Calculated properties

1. Ta2LiKO6 [R3], uniaxial [0001] strain of +3%: PBEsol lattice parameter a 5.514 Å, unit-cell parameter c 14.31 Å, ρ 6.664 g/cm^3, mean nearest-neighbor separation 2.011 Å, minimum first-shell distance around Ta 1.909 Å, first-shell Ta bond distance (max.) 2.108 Å
2. Zn3MgS4 [Pmm2]: PBE lattice parameter a 3.892 Å, b-axis length 7.793 Å, unit-cell parameter c 5.508 Å, ρ 3.466 g/cm^3, mean nearest-neighbor separation 2.371 Å, minimum first-shell distance around Zn 2.355 Å
3. rhombohedral AlBiO3 [R3c], at 2.5 GPa, starting from the R3c structure: PBE lattice parameter a 5.394 Å, unit-cell parameter c 13.34 Å, ρ 8.418 g/cm^3, mean nearest-neighbor separation 1.983 Å, smallest separation between any bismuth atom and another atom 2.353 Å; vs measured: AlBiO3 (R3c) at ambient pressure: a = 5.375, c = 13.391 Å (powder); AlBiO3 (perovskite, R3c) at ambient pressure: density 8.201 g/cm³ (from unit-cell volume)
4. orthorhombic perovskite AlScO3: PBE lattice parameter a 5.264 Å, b-axis length 7.299 Å, unit-cell parameter c 4.974 Å, ρ 4.169 g/cm^3, mean nearest-neighbor separation 1.942 Å, minimum first-shell distance around Al 1.899 Å; vs measured: a = 5.232, b = 7.205, c = 4.937 Å (283 K, diffraction, on the paper's own axes), density 4.28 g/cm³ (perovskite)
5. Ta2O5 [Cmmm], (100) in-plane biaxial strain of -2%: PBEsol lattice parameter a 3.902 Å, b-axis length 12.75 Å, unit-cell parameter c 3.791 Å, ρ 7.779 g/cm^3, mean nearest-neighbor separation 1.923 Å, minimum first-shell distance around Ta 1.890 Å; vs measured: unstrained Ta2O5 (phase not stated): density 8.2 g/cm³ (given as specific gravity)
6. ZrNiAl-type AlPdY, (11-20) in-plane biaxial strain of -3%: PBE lattice parameter a 7.079 Å, unit-cell parameter c 3.938 Å, ρ 6.279 g/cm^3, mean nearest-neighbor separation 2.737 Å, minimum first-shell distance around Y 2.882 Å, first-shell Y bond distance (max.) 3.297 Å; vs measured: unstrained AlPdY (P-62m): a = 7.22, c = 3.943 Å (300 K, X-ray powder diffraction)
7. 2H-GaS: PBE+D3(BJ) lattice parameter a 3.587 Å, unit-cell parameter c 15.42 Å, ρ 3.936 g/cm^3, mean nearest-neighbor separation 2.340 Å, minimum first-shell distance around Ga 2.340 Å, first-shell Ga bond distance (max.) 2.447 Å; vs measured: a = 3.587, c = 15.504 Å (2H hexagonal (beta), X-ray diffraction), density 3.75 g/cm³ (hexagonal)
8. LaYAl2O6 [Imm2], -4.5% uniaxial strain along [001]: PBEsol lattice parameter a 5.321 Å, b-axis length 7.608 Å, unit-cell parameter c 5.071 Å, ρ 6.112 g/cm^3, mean nearest-neighbor separation 1.956 Å, minimum first-shell distance around Al 1.861 Å